r2SCAN meta-GGA run on cubic indium(II) telluride (InTe) in Fm3̄m finished: volume = 30.2 Å³/atom [measured: volume = 29.22 Å³/atom (diffraction)]